Cu2Si3 [P-3m1, no. 164]; PBEsol; DOS within ~0.2 eV of EF 0.382 states/eV per atom
TiNi3SiGe [P-6m2], at 6 GPa; WC; DOS within ~0.2 eV of EF 0.704 states/eV per atom
CaAu3Ni2 [P6/mmm]; r²SCAN+rVV10 (remark: doubtful: the cells may be in different spin or electronic states, so their differences needn't come from the stated change); DOS within ~0.2 eV of EF 0.489 states/eV per atom
Hf2ScN [P63/mmc, no. 194]; mBEEF; DOS within ~0.2 eV of EF 0.781 states/eV per atom
Sr2Pt4AgAs3 [P-4m2, no. 115]; PBEsol (remark: doubtful); DOS within ~0.2 eV of EF 0.482 states/eV per atom
Ti6PdPt [Pm-3, no. 200]; LDA; DOS within ~0.2 eV of EF 1.323 states/eV per atom
FeCo5Li2 [I4/mmm, no. 139], -2.4% uniaxial strain along [100]; PBEsol; DOS within ~0.2 eV of EF 1.007 states/eV per atom; spin polarization ratio near the Fermi energy -65.15 %; largest atomic spin magnetic moment 2.474 μB; E(ε) − E(0) 3.359 meV atom⁻¹; σ_uniaxial (tensile > 0) -4.054 GPa
ZrAu2Al [P63/mmc, no. 194], -2.4% biaxial strain in the (0001) plane; SOGGA; DOS within ~0.2 eV of EF 0.538 states/eV per atom; E(ε) − E(0) 18.85 meV atom⁻¹; mean in-plane normal stress in the tension-positive convention -6.900 GPa
Hf2ZrSe4Te2 [P-3m1, no. 164], +0.5% biaxial strain in the (0001) plane; r²SCAN+D3(BJ); DOS within ~0.2 eV of EF 0.097 states/eV per atom; E(ε) − E(0) 0.389 meV atom⁻¹; mean in-plane normal stress in the tension-positive convention 0.568 GPa
silver(II) fluoride [Cmce, no. 64]; r²SCAN+D3(BJ) (remark: doubtful: a missing or small moment may come from starting with too little spin, or none); DOS within ~0.2 eV of EF 0.551 states/eV per atom
NaCl-type lutetium bismuthide; rev-vdW-DF2; DOS within ~0.2 eV of EF 0.150 states/eV per atom
ZrIrSi [P-62m, no. 189]; WC; DOS within ~0.2 eV of EF 0.502 states/eV per atom
PbZnTe2 [P3m1, no. 156], on the lattice of HgZnTe2; LDA; DOS within ~0.2 eV of EF 0.116 states/eV per atom
NdCuIn3 [I4mm, no. 107]; r2SCAN; DOS within ~0.2 eV of EF 1.071 states/eV per atom; spin polarization ratio near the Fermi energy 68.71 %; largest atomic spin magnetic moment 2.946 μB
vanadium aluminum carbide MAX phase [P63/mmc, no. 194], -2.4% biaxial strain in the (11-20) plane, other dimensions held; PBEsol; DOS within ~0.2 eV of EF 0.517 states/eV per atom; E(ε) − E(0) 20.34 meV atom⁻¹; mean in-plane normal stress in the tension-positive convention -12.06 GPa
Sn3SSe2Te3 [P3m1, no. 156], on the lattice of Pt3SSe2Te3; HSEsol (remark: doubtful); DOS within ~0.2 eV of EF 0.239 states/eV per atom
Au5Zn3 [P4/mmm], +1.5% biaxial strain in the (001) plane, other dimensions held; HSE03+SOC; DOS within ~0.2 eV of EF 0.200 states/eV per atom
Lu3NiAl3Ge2 [P-62m, no. 189], on the lattice of Y3NiAl3Ge2; r2SCAN; DOS within ~0.2 eV of EF 0.436 states/eV per atom
AgSnSb [P3m1], +1% biaxial strain in the (0001) plane; r2SCAN; DOS within ~0.2 eV of EF 0.436 states/eV per atom; mean Fermi velocity ⟨vF⟩ 8.448 10⁵ m/s; E(ε) − E(0) 0.313 meV atom⁻¹; mean in-plane normal stress in the tension-positive convention 0.299 GPa
TaTiNbMo5 [I4mm, no. 107]; LDA; DOS within ~0.2 eV of EF 0.653 states/eV per atom
Hf4TiAl3 [Fmmm, no. 69], +1.5% biaxial strain in the (001) plane; TM; DOS within ~0.2 eV of EF 1.030 states/eV per atom
HfTiSiGe [P21/m]; revTPSS; DOS within ~0.2 eV of EF 0.385 states/eV per atom
PdNb2S6 [C2/m], +2.4% biaxial strain in the (010) plane, other dimensions held; rVV10; DOS within ~0.2 eV of EF 0.178 states/eV per atom; E(ε) − E(0) 8.180 meV atom⁻¹; mean in-plane normal stress in the tension-positive convention 2.550 GPa
SrAgGa3 [I4mm]; BLYP; DOS within ~0.2 eV of EF 0.344 states/eV per atom
Sc2PtCu2 [I4/mmm, no. 139]; vdW-DF-C09; DOS within ~0.2 eV of EF 0.390 states/eV per atom
ScRuZn5 [P4/mmm], +2.4% biaxial strain in the (001) plane, other dimensions held; PBEsol; DOS within ~0.2 eV of EF 0.622 states/eV per atom; E(ε) − E(0) 10.92 meV atom⁻¹; mean in-plane normal stress in the tension-positive convention 4.211 GPa
Co3Ga2B2 [Cmmm, no. 65]; PBEsol; DOS within ~0.2 eV of EF 0.648 states/eV per atom; polycrystalline shear modulus in the Voigt-Reuss-Hill approximation 67.38 GPa; modulus of elasticity (Hill average) 182.0 GPa; VRH Poisson's ratio 0.350; longitudinal wave velocity of the polycrystalline aggregate 5.940 km/s; transverse acoustic velocity vT in polycrystalline form 2.850 km/s
Ag2Te2Se [C2/m, no. 12], -3% biaxial strain in the (001) plane; LDA; DOS within ~0.2 eV of EF 0.502 states/eV per atom
Hf2TaS5Te [P3m1, no. 156]; vdW-DF3-opt1; DOS within ~0.2 eV of EF 0.367 states/eV per atom
CoPt [R-3m], at 10 GPa; PBEsol; DOS within ~0.2 eV of EF 0.993 states/eV per atom; mean Fermi velocity ⟨vF⟩ 4.150 10⁵ m/s; spin polarization ratio near the Fermi energy -62.06 %; largest atomic spin magnetic moment 1.804 μB [experiment: CoPt (P4/mmm) at ambient pressure: ordered moment 1.7 μB (powder, for Co, neutron diffraction)]
rock-salt hafnium nitride [Fm-3m, no. 225]; LDA; DOS within ~0.2 eV of EF 0.292 states/eV per atom; mean Fermi velocity ⟨vF⟩ 11.26 10⁵ m/s
Mg2CoCuO6 [R3], on the lattice of Mg2IrCuO6; PBEsol; DOS within ~0.2 eV of EF 0.778 states/eV per atom; spin polarization ratio near the Fermi energy -9.00 %; largest atomic spin magnetic moment 1.208 μB